Calculated properties

Within HSE06, Ca2InIr2Sn3 (Cm, #8) is found to have a density of states within about 0.2 eV of the Fermi energy of 0.314 states/eV per atom. A (001) slab of Ga5Ir6Ni (about 13 Å thick ({110} on the underlying cubic axes)) was studied in HSE06, where its density of states within about 0.2 eV of the Fermi energy equals 0.233 states/eV per atom, its near-E_F spin polarization equals 11.95 % and its largest single-site spin moment (m_max) equals 1.285 Bohr magnetons. Cl5Cs2IrO (Cmcm, #63) was studied in GW (G0W0@r2SCAN), where its theoretical width of the largest electronic gap close to E_F equals 3.783 eV and its theoretical energy gap between occupied and unoccupied states equals 3.783 eV. Within PBEsol, neutral V_Au in AlAuPd4 (C2/m, #12) (36-atom cell, from the pure elements) is found to have an E_f of 1.73 eV. An atomically thin sheet of MgPSe3 (R-3, #148) (2 layers) was studied in HSE06+D3, where its ionisation energy equals 6.59 eV. Within HSE06, Cu4Pt5W(101) (P4/mmm, #123) (10.9 Å film) (remark: doubtful: it includes the strain energy of another functional's geometry) is found to have a surface energy of 2.06 J/m2. Within r2SCAN, a neutral Se vacancy (site 3 of 4) in Hf3PtSe8 (C2/m) (36-atom cell, from the pure elements) (remark: doubtful: it includes the strain energy of another functional's geometry) is found to have an E_f of 3.08 eV. Within HSE06, L10 CoPt (P4/mmm) (remark: doubtful: it relaxed to a cell whose proportions differ from the given one's by over 8%) is found to have a density of states within about 0.4 eV of the Fermi energy of 0.298 states/eV per atom, a near-E_F spin polarization of -35.99 % and a largest single-site spin moment (m_max) of 2.466 Bohr magnetons. In experiments on it, the ordered moment is 1.7 μB (for Co, on a powder). Hf3Nb3TiC7 (Cm) was studied in HSE06, where its density of states within about 0.4 eV of the Fermi energy equals 0.201 states/eV per atom. Zn substituting for Ag (3-fold site) in Ag2BiO3 (Pnn2) (1 in 8) was studied in LDA (remark: doubtful: it includes the strain energy of another functional's geometry), where its energy of substitution equals -2.29 eV. Pt_Mn in Co2GeMn (Fm-3m, #225) (1 in 8) was studied in PBEsol, where its total magnetic moment per cell equals 38.82 Bohr magnetons and its largest single-site spin moment (m_max) equals 3.049 Bohr magnetons. Bi_Zn in AlGaS4Zn (I-4, #82) (1 in 5) was studied in LDA, where its total magnetic moment per cell equals 1 Bohr magnetons and its largest single-site spin moment (m_max) equals 0.665 Bohr magnetons.